First-principles data

r2SCAN+rVV10 run on disilver oxalate (AgCO2) (P21/c) finished: ΔHf = -0.9 eV/atom; vs measured: formation enthalpy = -337 kJ/mol, or -0.872 eV per atom